[PET-OMat-S (machine-learned potential)] Pd2NiGe4 (R-3m): bulk modulus K = 104 GPa
[PET-OMAD-S (machine-learned potential)] orthorhombic GaAl2PAs2 (Immm, orthorhombic): bulk modulus K = 93 GPa
[HSE06] orthorhombic Zn3NiO4 (Cmmm, orthorhombic) (remark: not the ground state): bulk modulus K = 194 GPa
[PBEsol] tetragonal Ca3Ni4Si4N3 (I4/mmm, tetragonal): bulk modulus K = 131 GPa
[PBEsol] orthorhombic LuScPd2 (Immm, orthorhombic): bulk modulus K = 118 GPa
[r2SCAN] monoclinic Ba2Mg2BiAsH2 (P2_1/m, monoclinic): bulk modulus K = 34 GPa
[SevenNet-0 (machine-learned potential)] cubic ordered Sr0.75Ca0.25O (Pm-3m, cubic): bulk modulus K = 87 GPa
[PET-MAD-S 1.6 (machine-learned potential)] monoclinic La5TlSeS3 (Cm, monoclinic): bulk modulus K = 81 GPa
[PET-MAD-S 1.6 (machine-learned potential)] monoclinic Ba2InPbP (P2_1/m, monoclinic): bulk modulus K = 26 GPa
[PET-OMAD-S (machine-learned potential)] trigonal Rh2In3 (P-3m1, trigonal): bulk modulus K = 123 GPa
[LDA] antiperovskite Ba3SnO (Pm-3m, cubic): bulk modulus K = 45 GPa
[MACE-MPA-0 (machine-learned potential)] rhombohedral NaIn2BiI6 (R3, rhombohedral): bulk modulus K = 11 GPa
[PBEsol] Ba2CuGa3Ge4 (P-4m2): bulk modulus K = 61 GPa
[PBEsol] VPd3 (Pm-3m) (remark: not the ground state): bulk modulus K = 212 GPa; vs experimental value: VPd3 (I4/mmm): bulk modulus = 180.3 GPa (ultrasonic sound velocities at 10 MHz)
[PBEsol] orthorhombic Sc6IrCo5 (Cmmm, orthorhombic): bulk modulus K = 136 GPa
[PET-OMat-S (machine-learned potential)] orthorhombic Ta2Cr3Mn (Cmmm, orthorhombic): bulk modulus K = 132 GPa